DFT results

With N12, we obtain for Ca2CuAuZn4Sn2 (Amm2) (remark: doubtful: it relaxed to a cell whose proportions differ from the given one's by over 8%) a volume of 20 Å³ per atom. Calculations on C11b Cr₂Al (I4/mmm, tetragonal) with mBEEF yield a volume of 12 Å³ per atom. With GFN1-xTB (tight binding), we obtain for Ge₂C (Imm2, orthorhombic) a volume of 16 Å³ per atom. Calculations on Zn₂CdHgS₃Se (Pm, monoclinic) with GGA-PBEsol yield a volume of 23 Å³ per atom. With optB88-vdW, we obtain for ScNbSi (P4/nmm, tetragonal) a volume of 19 Å³ per atom. With TM, we obtain for rock-salt TiC (Fm3̄m, cubic) (uniaxial strain ∥ [111]: -1%) a volume of 10 Å³ per atom. Experimentally, unstrained TiC (Fm-3m) has a volume of 10.13 Å³/atom (diffraction). Calculations on Ga2TaAsO8 (Cmmm) (-2.4% biaxial strain in the (010) plane) with GGA-PBEsol yield a volume of 10 Å³ per atom. Calculations on V₂Ag₂C (R3̄m, rhombohedral) with r2SCAN meta-GGA yield a volume of 14 Å³ per atom.